First-principles data

With r2SCAN, we obtain for tetragonal YGaSi in I4̄m2 a ΔEf of -0.72 eV atom⁻¹.
Calculations on trigonal Na₂GeP₂S₆ in P312 with a fit to the RPA's screening (on r2SCAN's bands) yield a screening parameter μ of 1.20 Å⁻¹.
Calculations on orthorhombic CsSnSb in Imm2 with r2SCAN+rVV10 yield a ΔEf of -0.42 eV atom⁻¹.
Calculations on Hf6CoGa2 in P-62m with PBE yield a volumetric mass density of 12.10 g/cm3, an energy relative to competing phases of -17 meV/atom, a crystal binding energy relative to isolated atoms of 5.80 eV atom⁻¹ and an electronic DOS g(EF) of 1.23 per eV per atom.
With r2SCAN, we obtain for ThReO4(PO4) in I-4m2 a volumetric mass density of 5.36 g/cm3, an energy relative to competing phases of 53 meV/atom and a crystal binding energy relative to isolated atoms of 6.16 eV atom⁻¹.
With r2SCAN, we obtain for hexagonal URe₃B₂ in P6/mmm a magnetization M of 0.25 Bohr magnetons per atom.
With r2SCAN, we obtain for cubic Ra₂BiScO₆ in Fm3̄m a ΔEf of -2.60 eV atom⁻¹.
Calculations on cubic GdGaF₆ in Fm3̄m with r2SCAN yield a calculated min. direct gap of 6.71 eV.
When La2Te3 (I-43d) is measured, the formation enthalpy is -784.9 kJ/mol. With a learned potential, on a structure that the potential relaxed and DFT didn't, we obtain for orthorhombic lanthanum(III) telluride in Immm a MLIP-relaxed volume (no DFT relaxation) of 40.42 Å³ per atom, an energy of formation ΔEf from a machine-learned interatomic potential at the geometry optimized with that potential rather than DFT of -1.717 eV atom⁻¹ and a machine-learned force field energy above the hull of competing phases (MLFF-optimised geometry, not optimised by DFT) of 127 meV/atom.
Calculations on KCuThS3 in Cmcm with r2SCAN yield a cell volume per atom of 25.1 Å³ per atom.
Measurements on BaAgP (P63/mmc) find a volume of 25.76 Å³/atom (diffraction). With PBEsol, we obtain for hexagonal BaAgP in P6₃/mmc a cell volume per atom of 25.0 Å³ per atom.
Calculations on monoclinic K₄CrS₃ in Cc with r2SCAN yield a calculated min. direct gap of 1.04 eV.
With r2SCAN+rVV10, we obtain for rhombohedral Sr₃Sb₂Te₂S₄ in R3̄m an energy per unit area required to peel a layer from the bulk of 18.6 meV Å⁻².
With r2SCAN, we obtain for monoclinic K₄Cu₃O₆ in C2/m a magnetization M of 0.08 Bohr magnetons per atom.
With PBE, we obtain for Rb3Sr2Gd3O8 in R-3m a volumetric mass density of 6.02 g/cm3, an energy relative to competing phases of 28 meV/atom and a crystal binding energy relative to isolated atoms of 5.22 eV atom⁻¹.
Experimentally, CsPbBr3 (Pnma) has a volume of 39.83 Å³/atom (diffraction). With r2SCAN+rVV10, we obtain for orthorhombic CsPbBr3 in Pnma a cell volume per atom of 36.9 Å³ per atom.
Calculations on rhombohedral BaGd₂Th₂O₈ in R3̄m with r2SCAN yield a cell volume per atom of 15.5 Å³ per atom.
In experiments on MnPtSn (F-43m), the saturation moment per atom is 1.17 μB (C1b). Calculations on half-Heusler MnPtSn in F4̄3m with PBE yield a magnetization M of 1.23 Bohr magnetons per atom.
With HSE06, we obtain for Li5OCl3 in P4/mmm a calculated min. direct gap of 7.09 eV.
With the learned potential PET-MAD, at its own relaxed structure and not DFT's, we obtain for Li2RuP in P4/nmm an equilibrium volume predicted by a machine-learned interatomic potential of 11.97 Å³ per atom, a formation energy ΔEf with structures relaxed and evaluated by a machine-learned interatomic potential of -0.593 eV atom⁻¹ and an energy relative to competing phases from a machine-learning potential at its own optimized geometries of 93 meV/atom.
Calculations on monoclinic Na₂Cu₂RuO₆ in C2/m with r2SCAN yield a ΔEf of -1.15 eV atom⁻¹.
With r2SCAN+rVV10, we obtain for Tl2Zn3Se4 in C222 a ΔEf of -0.62 eV atom⁻¹.
Experimentally, FeAlO3 (orthorhombic, Pna21) has a saturation moment per atom of 0.08 μB (powder, approximate, spontaneous magnetization per Fe). Calculations on FeAlO3 in R3c with r2SCAN yield a magnetization M of 0.00 Bohr magnetons per atom.
With r2SCAN, we obtain for orthorhombic U₅Si₂PO in Cmcm a volumetric mass density of 12.06 g/cm3, a crystal binding energy relative to isolated atoms of 5.78 eV atom⁻¹ and an electronic DOS g(EF) of 0.75 per eV per atom.
With r2SCAN, we obtain for hexagonal LiMn₆Sn₆ in P6/mmm a ΔEf of -0.08 eV atom⁻¹.
Calculations on tetragonal GdScSi in P4/nmm with r2SCAN+rVV10 yield a cell volume per atom of 23.0 Å³ per atom.
Calculations on cubic Os₂TaAl in Fm3̄m with r2SCAN yield a modulus of elasticity in shear of 163 GPa and an elastic modulus (E) of 413 GPa.
Calculations on orthorhombic CaHg₂Cl₆ in Pnnm with r2SCAN+rVV10 yield a magnetization M of 0.00 Bohr magnetons per atom.
With HSE06, we obtain for monoclinic LiBiO₂ in C2/c a ΔEf of -1.43 eV atom⁻¹.
Calculations on trigonal YbCd₂P₂ in P3̄m1 with r2SCAN yield a magnetization M of 0.00 Bohr magnetons per atom.
Calculations on orthorhombic BaAg₂TiSe₄ in Ama2 with r2SCAN yield a volumetric mass density of 5.37 g/cm3, an energy relative to competing phases of 24 meV/atom and a crystal binding energy relative to isolated atoms of 3.95 eV atom⁻¹.
As measured, PbO (phase not stated) has a density of 9.53 g/cm³ (specific gravity; yellow lead oxide, sold as litharge). With rev-vdW-DF2, we obtain for PbO in Cmcm a volumetric mass density of 7.84 g/cm3 and an energy relative to competing phases of 30 meV/atom.